DFT results

SnGa4Se7 [Pc] (-0.5% uniaxial strain along [001]) was studied in DFT (PBEsol), where its average volume per atom equals 26 Å³ per atom. When unstrained SnGa4Se7 (Pc) is measured, the volume is 26.25 Å³/atom (293 K, diffraction).

Within DFT (PBE), NiPtFe2 [P2/m] ((001) biaxial strain, ε = -1.5%) is found to have a lattice parameter a of 4.399 Å, a unit-cell parameter b of 2.623 Å, a lattice constant c of 4.555 Å, a density ρ of 12.14 g/cc, a mean distance to the closest neighbouring atom of 2.561 Å and a shortest center-to-vertex distance in the Fe coordination polyhedron of 2.561 Å.